Computed values

## In2NAs (P-4m2)
GGA-PBE results
volume: 22.1 Å³ per atom

## ordered Sn0.25Ge0.625Si0.125 (P3m1), +0.75% uniaxial strain along [0001]
LDA results
calculated band gap: 0.00 eV

## TaScBa2O6 (P4/mmm)
LDA results
calculated smallest direct gap: 1.001 eV
lab value: TaScBa2O6 (Fm-3m): band gap = 4.66 eV (powder, diffuse reflectance)

## CuAlCr4S8 (F-43m), +0.75% biaxial strain in the (001) plane
r²SCAN results
magnetic moment: 0.86 μB per atom

## SnO (tin monoxide) (Pmn2_1), +2.4% biaxial strain in the (010) plane
LDA results
lowest optical phonon at the zone centre (negative if imaginary): 99.78 cm⁻¹

## GaAl (Cmmm)
LDA results
remark: doubtful: the k-mesh, or the interpolation on it, may be too coarse
density of states within about 0.2 eV of the Fermi level: 0.398 states/eV per atom
mean Fermi velocity: 14.63 10⁵ m/s

## SnSi5 (P31m)
PET-OMat-S (machine-learned potential) results
formation energy: 0.09 eV per atom

## V2W2S5Te3 (Cm), -2.4% biaxial strain in the (100) plane
PBE+D3(BJ) results
volume: 18.8 Å³ per atom

## PdIrRe6 (P-6m2)
SevenNet-l3i5 (machine-learned potential) results
elastic constant C44: 74.47 GPa
Poisson's ratio (Hill average): 0.370
longitudinal speed of sound in a polycrystal: 4.943 km/s
transverse speed of sound in a polycrystal: 2.248 km/s
elastic Debye temperature: 306.4 K

## ZnSnTe2 (R-3m)
rSCAN results
density of states within about 0.2 eV of the Fermi level: 0.285 states/eV per atom
mean Fermi velocity: 7.560 10⁵ m/s

## ordered In0.75Ga0.25 (Cmmm), -3% biaxial strain in the (100) plane
PET-OMat-S (machine-learned potential) results
energy relative to the unstrained cell: 5.048 meV/atom
mean in-plane stress, positive in tension: -0.979 GPa

## AgMo (Cmmm), +2.4% uniaxial strain along [100]
GGA-PBEsol results
lowest optical phonon at the zone centre (negative if imaginary): 97.32 cm⁻¹

## BaSi (barium monosilicide) (Cmcm)
revPBE results
volume: 32.6 Å³ per atom
lab value: volume = 30.97 Å³/atom (diffraction)

## Al3Ga2P2As3 (R3m)
r²SCAN results
remark: doubtful: it includes the strain energy of another functional's geometry
formation energy: -0.58 eV per atom

## Al5InAs6 (Pmm2)
GFN1-xTB (tight binding) results
remark: without LO-TO splitting
highest zone-center phonon: 371 cm⁻¹

## ordered RbCl0.5Br0.5 (P4/mmm), +3% biaxial strain in the (001) plane
GGA-PBE results
volume: 36.3 Å³ per atom

## Ni5CoFeMn (Pmm2), +0.5% biaxial strain in the (001) plane
MEAM (force field) results
energy relative to the unstrained cell: 0.428 meV/atom
mean in-plane stress, positive in tension: 1.206 GPa

## CoSe (cobalt(II) selenide) (Fm-3m), at 3 GPa
SevenNet-0 (machine-learned potential) results
volume: 15.2 Å³ per atom
lab value: CoSe (P63/mmc) at ambient pressure: volume = 15.12 Å³/atom (diffraction)

## MoTe2 (molybdenum ditelluride), ultrathin sheet
PBE0@PBE results
calculated band gap: 2.28 eV

## Ag2BiO3 (Pc), +1.12% shear strain between [100] and [010]
PBE+D3(BJ) results
calculated smallest direct gap: 0.810 eV
lab value: Ag2BiO3 (Pnn2): optical gap = 1.25 eV (roughly, at an unstated temperature, by spectroscopic ellipsometry, on a polycrystal)

## RbCsSCl6 (I-4m2)
WC results
volume: 27.6 Å³ per atom

## fluorite-type lanthanum dihydride
PW91 results
density of states within about 0.2 eV of the Fermi level: 0.321 states/eV per atom
mean Fermi velocity: 5.032 10⁵ m/s
Drude plasma energy (mean over directions): 3.931 eV
resistivity times mean free path, ρλ (mean over directions): 16.76 10⁻¹⁶ Ω m²
lab value: LaH2 (Fm-3m): plasma energy = 3.88 eV (film, ellipsometry)

## anatase hafnium oxide, +1% biaxial strain in the (001) plane
r²SCAN results
remark: doubtful
hole mass (harmonic mean over directions): 1.718 m_e

## GaAlSc2N4 (Pmmm)
GGA-PBEsol results
lowest optical phonon at the zone centre (negative if imaginary): 59.63 cm⁻¹